Simulation summary

Task: estimate the HSE06@PBE result for ZrPtS₄ (C2/m, no. 12) ((100) plane strained biaxially by -1.5%).
Answer: calculated Eg 1.0 eV

Task: estimate the DFT (r2SCAN) result for Ni₆Ge₂P (P-62m, no. 189) ((0001) plane strained biaxially by +1%).
Answer: density of electronic states g(E) within roughly 0.2 eV on either side of the Fermi level 0.216 states/eV per atom

Task: estimate the MACE-MPA-0 (machine-learned potential) result for Pb4S2SeTe (R3m) (-3% biaxial strain in the (0001) plane, other dimensions held).
Answer: E_strain 17.64 meV per atom and average in-plane stress (tensile positive) -3.362 GPa

Task: estimate the PET-MAD-S 1.6 (machine-learned potential) result for In₃NPAs (P3m1, no. 156) (remark: without LO-TO splitting).
Answer: ω_max(Γ) 513 cm-1

Q: What does DFT-PBE give for a two-dimensional crystal of WMoS₄ (under an in-plane biaxial strain of -0.75%) (remark: doubtful)?
A: The electron band mass is 0.46 m0.

Q: What does PET-OMat-S (machine-learned potential) give for NaSb (P4/mmm, no. 123) (+2% (001) biaxial strain, out-of-plane dimension fixed)?
A: The lowest zone-centre optic mode frequency (negative when imaginary) is 99.58 cm-1.

Q: What does DFT-PBEsol give for CsRbW4S12 (F-43m)?
A: The ρ_calc is 4.588 g/cm³, the mean NN distance is 2.516 Å, the a is 12.47 Å and the average distance from the S site to its 2 nearest neighbors is 2.348 Å.

Q: What does DFT (r2SCAN) give for K₂SbNbO₆ (Pm, no. 6)?
A: The a is 3.997 Å, the unit-cell edge length b is 7.930 Å, the c-axis length is 3.998 Å, the ρ_calc is 5.095 g/cm³, the mean NN distance is 2.119 Å and the lattice parameter β (conventional cell) is 90.06 °.

Q: What does SevenNet-0 (machine-learned potential) give for In4Ga2PAs5 (C2) (remark: without LO-TO splitting)?
A: The ω_max(Γ) is 299 cm-1.

Task: estimate the PET-MAD-S 1.6+D3(BJ) (machine-learned potential) result for SnMoS₄ (P-6m2, no. 187) ((0001) plane strained biaxially by -0.75%).
Answer: lowest zone-centre optic mode frequency (negative when imaginary) 38.32 cm-1

Q: What does hybrid DFT (HSE06) give for a two-dimensional crystal of Sc₂Te₃?
A: The calculated minimum direct band gap is 2.005 eV.

Task: estimate the PET-OMat-S (machine-learned potential) result for ilmenite ZnSnO₃ ((0001) plane strained biaxially by +1.5%).
Answer: volume 12 A^3/atom

Q: What does DFT (r2SCAN) give for HfTiN₂ (P4/mmm, no. 123)?
A: The density of electronic states g(E) within roughly 0.2 eV on either side of the Fermi level is 0.399 states/eV per atom, the Fermi-surface average of vF is 7.594 10⁵ m/s, the GH is 184.4 GPa, the polycrystalline Young's modulus (Hill) is 456.4 GPa, the elastic constant C11 is 533.6 GPa and the elastic constant C12 is 213.3 GPa.

Task: estimate the GW (G0W0 from PBE) result for Ca₂FeH₆ (Fm-3m, no. 225).
Answer: calculated minimum direct band gap 2.686 eV

Measurements on TiO2 (rutile, P42/mnm) find a highest zone-centre phonon of 826 cm⁻¹ (single crystal, B2g mode).
Task: estimate the DFT-PBEsol result for TiO2 (P6222) (remark: without LO-TO splitting).
Answer: ω_max(Γ) 975 cm-1

Task: estimate the DFT-PBEsol result for Mg₃CoF₈ (Cmmm, no. 65) ((100) plane strained biaxially by +2%).
Answer: longest center-to-vertex distance in the F coordination polyhedron 2.078 Å and strain perpendicular to the (100) plane -0.835 %

Task: estimate the DFT-PBE result for NiCu₂ (Fm-3m, no. 225).
Answer: ΔEf 0.4 eV atom⁻¹

Q: What does DFT (LDA) give for Ga₂TeSe (P-6m2, no. 187) (+2.4% (0001) biaxial strain, out-of-plane dimension fixed)?
A: The E_strain is 9.744 meV per atom and the average in-plane stress (tensile positive) is 2.375 GPa.

Task: estimate the DFT-PBEsol result for a sheet of VTe2.
Answer: magnetic moment 0.2 μB/atom

Q: What does SevenNet-l3i5 (machine-learned potential) give for Hg₄TeSeS₂ (Cm, no. 8)?
A: The lowest zone-centre optic mode frequency (negative when imaginary) is 13.64 cm-1.

As measured, GaAlO3 (alloy, R-3c) has a band gap of 6.45 eV (film, XPS energy-loss onset).
Q: What does HSE06@PBE give for GaAlO₃ (P2₁, no. 4) (-0.75% strain applied along the [100] axis)?
A: The calculated Eg is 5.2 eV.

Q: What does PW91 give for IrCo₂Si₆ (Immm, no. 71)?
A: The density of electronic states g(E) within roughly 0.2 eV on either side of the Fermi level is 0.382 states/eV per atom.

In the lab, GaP (F-43m) shows a shear modulus of 55.3 GPa (isotropic average of measured elastic constants) and a Young's modulus of 142 GPa.
Task: estimate the RPBE result for GaP (R-3m).
Answer: GH 46.39 GPa, polycrystalline Young's modulus (Hill) 112.5 GPa and ΔE (vs. Pa-3 phase) -50.22 meV per atom

Q: What does revPBE give for Ba₂AlTaO₆ (P4/mmm, no. 123) (remark: doubtful: it includes the strain energy of another functional's geometry)?
A: The ΔEf is -2.9 eV atom⁻¹.

Q: What does PET-MAD-S 1.6 (machine-learned potential) give for Zr₃Ag₃Hg₂ (Pmm2, no. 25) (remark: without LO-TO splitting)?
A: The ω_max(Γ) is 191 cm-1.

Measurements on Ni0.75Pt0.25 (alloy) at ambient pressure find a saturation moment per atom of 0.44 μB.
Task: estimate the DFT-PBEsol result for PtNi₃ (P2/m, no. 10) (at 12 GPa).
Answer: magnetic moment 0.5 μB/atom

Q: What does PBE+U give for Tb₂Gd₃Pt₃ (P6₃/mcm, no. 193)?
A: The volume is 25 A^3/atom.

Q: What does DFT-PBE give for Sr₄MgTi₃O₁₀ (I-4m2, no. 119) (remark: doubtful: it includes the strain energy of another functional's geometry)?
A: The ΔEf is -2.8 eV atom⁻¹.

Task: estimate the r2SCAN+D3(BJ)-ATM result for CdSn₂O₃ (C2/m, no. 12) (-2.4% strain applied along the [010] axis).
Answer: volume 17 A^3/atom

Q: What does DFT-PBE give for CuPt-ordered InGaAs2 (R3m) (remark: doubtful)?
A: The Debye temperature derived from elastic moduli is 265.1 K.

Q: What does PET-MAD-S 1.6 (machine-learned potential) give for Mg₃S₂Se (P3m1, no. 156) (at 3 GPa)?
A: The volume is 23 A^3/atom.

Task: estimate the SevenNet-0 (machine-learned potential) result for AuAlSe₂ (P6₃/mmc, no. 194) (remark: without LO-TO splitting).
Answer: ω_max(Γ) 343 cm-1